DFT results

Calculations on cubic RbHgCl3 in No. 221 with r²SCAN yield a density of states within about 0.2 eV of the Fermi level of 0.036 states/eV per atom. With PBEsol, we obtain for tetragonal GeSc2Te4 in No. 119 (remark: doubtful: the gap is so narrow that the bands may be crossed or inverted) a calculated band gap of 0.09 eV. With PBE, we obtain for trigonal TiSiC2 in No. 156 (under biaxial strain of -1% in the (0001) plane) a calculated band gap of 1.04 eV. Calculations on LiBaLaTeO6 in F-43m (at 16 GPa) with r²SCAN (remark: doubtful) yield an electron effective mass of 2.68 electron masses. With PBE, we obtain for tetragonal InHF2 in No. 123 (remark: doubtful) a static dielectric constant of 24.8. With LDA, we obtain for trigonal GaAl7N8 in No. 156 a hole mass (harmonic mean over directions) of 0.779 m_e. Calculations on orthorhombic LiAuClI in No. 25 with PBEsol+D3 yield an electron effective mass of 0.25 electron masses. With PET-OMAD-S (machine-learned potential), we obtain for hexagonal ZnSnN2 in No. 187 a volume of 12.8 Å³ per atom. With optB88-vdW, we obtain for trigonal MoWS4 in No. 164 (remark: doubtful: it includes the strain energy of another functional's geometry) a formation energy of -1.05 eV per atom. With PBEsol, we obtain for MnFe2Pd3Ni6 in Pmm2 (+2.4% biaxial strain in the (001) plane) a longest distance from Mn to its first shell of neighbours of 2.619 Å and a strain normal to the (001) plane of -2.748 %. Calculations on Ta2N2PF in Pc with PBE+D3(BJ) yield a mean distance from the F site to its first shell of neighbours of 2.122 Å. Calculations on tetragonal Ba2ZrSnO6 in No. 123 with PBEsol yield a shear modulus (Hill average) of 96.18 GPa, a Young's modulus (Hill average) of 240.1 GPa, an elastic constant C11 of 286.8 GPa, an elastic constant C12 of 107.4 GPa and an elastic constant C13 of 85.20 GPa. With Stillinger-Weber (force field), we obtain for rhombohedral HgZnSSe in No. 160 (under biaxial strain of +3% in the (0001) plane) a lowest optical phonon at the zone centre (negative if imaginary) of 74.44 cm⁻¹. Calculations on monoclinic HfTi6N7 in No. 12 with r²SCAN yield a density of states within about 0.4 eV of the Fermi level of 0.394 states/eV per atom. With PBEsol, we obtain for trigonal Fe2Rh3In in No. 164 a density of states within about 0.2 eV of the Fermi level of 1.036 states/eV per atom, a spin polarisation near the Fermi level of -79.81 % and a largest spin moment on one atom of 3.146 μB. Calculations on cubic ZnTe in No. 216 (P = 4 GPa) with HSE06@PBE yield a calculated smallest direct gap of 2.327 eV. When ZnTe (F-43m) at ambient pressure is measured, the band gap is 2.26 eV. With WC, we obtain for rhombohedral Sr2HgB2O6 in No. 166 (under biaxial strain of -2% in the (0001) plane) a calculated band gap of 1.41 eV. Calculations on rhombohedral AgCu3O2 in No. 166 with PBE+U+D3(BJ) yield a shear modulus (Hill average) of 7.86 GPa, a Young's modulus (Hill average) of 22.85 GPa, an elastic constant C11 of 92.04 GPa, an elastic constant C12 of 65.95 GPa and an elastic constant C13 of 93.43 GPa. Calculations on Ba2SrTi3O9 in Cmmm (at 5 GPa) with PBEsol yield a calculated smallest direct gap of 1.962 eV. Calculations on monoclinic Ti5NbN6 in No. 12 (under biaxial strain of -1.5% in the (001) plane) with PBEsol yield a volume of 9.3 Å³ per atom. With r²SCAN, we obtain for thiospinel FeCr2S4 (P = 2 GPa) a magnetic moment of 0.29 μB per atom. Measurements on FeCr2S4 (spinel, Fd-3m) at ambient pressure find a saturation moment per atom of 0.214 μB. Calculations on antifluorite Mg2Sn in No. 225 (P = 6 GPa) with r²SCAN0 yield a calculated smallest direct gap of 3.595 eV. In the lab, Mg2Sn (Fm-3m) at ambient pressure shows a smallest direct gap of 1.2 eV. Calculations on trigonal Ge3Si in No. 156 (under biaxial strain of -1.2% in the (0001) plane) with PBEsol yield a lowest optical phonon at the zone centre (negative if imaginary) of 48.07 cm⁻¹. With LDA, we obtain for hexagonal W3ReSe8 in No. 187 (remark: doubtful: the average over energy may be far from the value at the Fermi level itself, and can even change the other way) a density of states within about 0.4 eV of the Fermi level of 0.248 states/eV per atom. Calculations on wurtzite AlAs in P63mc with TPSS yield a lowest optical phonon at the zone centre (negative if imaginary) of 70.26 cm⁻¹. With r²SCAN, we obtain for rock-salt NaCl in Fm-3m a calculated band gap of 5.94 eV. Measurements on it find a band gap of 8.6 eV (298 K). With PW91, we obtain for cubic CaTiO3 in No. 221 (with the lattice vectors of SrTiO3) a calculated band gap of 1.77 eV. When unstrained CaTiO3 (orthorhombic, Pnma) is measured, the band gap is 3.6 eV. Calculations on monoclinic Y4AlN5 in No. 12 with PBE yield a mean distance from the Y site to its 6 nearest neighbours of 2.416 Å. With PBE, we obtain for TiTaMo4 in P2/m (+1.5% biaxial strain in the (001) plane, other dimensions held) a density of states within about 0.2 eV of the Fermi level of 0.834 states/eV per atom, an energy relative to the unstrained cell of 9.949 meV/atom and a mean in-plane stress, positive in tension of 6.769 GPa. Calculations on trigonal HfV3Nb2N6 in No. 156 with MACE-MPA-0 (machine-learned potential) yield an elastic constant C44 of 111.2 GPa. With PBEsol, we obtain for monoclinic MgPdTe4 in No. 14 (under biaxial strain of +0.5% in the (010) plane) a lattice constant a of 6.752 Å, a lattice constant b of 6.789 Å, a lattice constant c of 6.934 Å, a density of 6.699 g/cm³, a mean distance to the nearest neighbour of 2.735 Å and a shortest distance from Te to its first shell of neighbours of 2.674 Å. Calculations on Bi3Sb in Pm with PBE+D3 yield a formation energy of 0.00 eV per atom.